Computed values

BaSc2S4 (Pnma) by the study of doping limits (r²SCAN, against HSE06's band edges) → Fermi-level limit for hole doping, measured upward from the top of the valence band -0.16 eV, n-type doping limit below the CBM -0.41 eV, max(n-type doping limit below CBM, p-type doping limit above VBM) -0.16 eV
alpha-nickel(II) molybdate by r²SCAN+U (remark: the magnetic order is undecided) → site magnetic moment (max.) 1.69 μ_B, magnetisation μ_0M 0.32 T, lowest energy among non-FM spin configurations, referenced to FM 0.0 meV per magnetic atom [lab value: ordered moment 1.62 μB (for Ni, 1.5 K, neutron powder diffraction)]
Ba₅LaTh₂₅P₃₂ (P2/m, No. 10) by r2SCAN → surface energy for the energetically favored orientation and termination 0.84 J/m2
LuHgHf₂N₂ (P6₃/mmc, No. 194) by r2SCAN → bulk modulus B_0 171 GPa
orthorhombic calcium metaplumbate by HSE06 → net spin moment 0.00 μB per atom
DyAl₃C₃ (Pbca, No. 61) by r²SCAN+rVV10 (remark: 4f moments left out) → net spin moment 0.00 μB per atom
Ni₂PtN (Cmcm, No. 63) by PBEsol → net spin moment 0.00 μB per atom
delta-gallia by HSE06 → theoretical smallest direct band-gap energy E_g,dir 4.45 eV, D_calc 6.27 g/cc [lab value: Ga2O3 (corundum, R-3c): density 6.44 g/cm³ (calculated from unit cell); Ga2O3 (β, C2/m): smallest direct gap 4.9 eV (ARPES)]
(0 0 1) Nb₆Si₅ surface (Ibam, No. 72) by r2SCAN → r2SCAN E_ads(H₂O, molecular) -1.04 eV
PtIn₂O₄ (P2₁/c, No. 14) by r²SCAN+rVV10 → volume per atom 12.4 Å^3/atom
LiAs₄S₆I (P3̄1m, No. 162) by HSE06+D3 → ΔE_f -0.28 eV/atom
Rb2MgSb4O12 (R-3) by r²SCAN+rVV10 → D_calc 5.50 g/cc, signed distance to the hull of all other phases (positive above) 41 meV atom⁻¹, cohesive energy 4.44 eV/atom
Hf3GeB4 (P-6m2), (11-20) surface by PBEsol → specific surface energy 2.89 J/m2
Ba₂C₃ (C2/m, No. 12) by HSE06 → theoretical band gap 1.10 eV
vanadium monocarbide (P4/mmm, No. 123) by r2SCAN → volume per atom 9.1 Å^3/atom [lab value: VC (Fm-3m): volume 9.14 Å³/atom (diffraction)]
Ti3Al25 (R-3m) by r2SCAN → signed distance to the hull of all other phases (positive above) 26 meV atom⁻¹, density of states at the Fermi level 0.39 per eV per atom
Pd15As2 (R-3), interstitial C by r2SCAN → C binding energy (one added atom) -0.77 eV, volume change on inserting one C atom 7.2 Å^3, Δμ_tot of the cell upon incorporation of a single C atom 0.00 μ_B
Cs₂HfTa₃O₉F₃ (P2₁3, No. 198) by HSE06 → theoretical smallest direct band-gap energy E_g,dir 5.96 eV
Ta₄Co₈Ga₃Al (P4/mmm, No. 123) by r2SCAN → net spin moment 0.50 μB per atom
tantalum monosulfide (R3̄m, No. 166) by r²SCAN+rVV10 → modulus of rigidity (G) 39 GPa, Young's modulus E 98 GPa
(0 2 1) Li₂ZrSnS₄ surface (P2/c, No. 13) by r²SCAN+D3 (remark: perhaps lowered by a distortion) → specific surface energy 0.49 J/m2
NaTaTe₂ (P31m, No. 157) by r²SCAN+rVV10 → D_calc 7.35 g/cc, signed distance to the hull of all other phases (positive above) 49 meV atom⁻¹, cohesive energy 4.25 eV/atom
NdAgS₂ (R3̄m, No. 166) by r²SCAN+rVV10 (remark: 4f moments left out) → net spin moment 0.00 μB per atom
(0 1 0) LiB₃N surface (P2₁/c, No. 14) by r2SCAN → specific surface energy 1.36 J/m2
CaHg2Cd2O4(OH)Cl (C2/m) by HSE06 → theoretical smallest direct band-gap energy E_g,dir 1.91 eV
RbNa2Al3Ti6N12 (P-3m1) by r²SCAN+rVV10 → net spin moment 0.00 μB per atom
HoPaO4 (P42/mmc) by r2SCAN → ΔE_f -4.05 eV/atom
CaCe₂NdAl₃SiO₁₂ (C2/c, No. 15) by r²SCAN+U (remark: 4f moments left out; the magnetic order is undecided) → net spin moment 0.10 μB per atom
CdZn₂Be₂S₅ (P2₁, No. 4), P_S by r²SCAN+rVV10, against HSE06's band edges → energy separation between the deepest defect level and the nearest band edge 1.18 eV, acceptor ionisation energy (E_A − E_V) 1.18 eV, classical energy barrier to non-radiative capture at the defect 4.06 eV, acceptor-related photoluminescence band maximum ħω_max 2.43 eV
PbLa₃W₆O₂₄ (P1, No. 1) by HSE06 → theoretical E_g (with SOC) 2.31 eV, D_calc 6.82 g/cc, signed distance to the hull of all other phases (positive above) 38 meV atom⁻¹
(0 1 0) Ba₆ZnSnO₂ surface (Imm2, No. 44) by r2SCAN (remark: on (010), N next to Ba, H to O) → r2SCAN dissociative adsorption energy of NH₃ (adjacent fragments) -0.89 eV
Sc₄Ge₃ (I4̄3d, No. 220) by r2SCAN → theoretical band gap 0.00 eV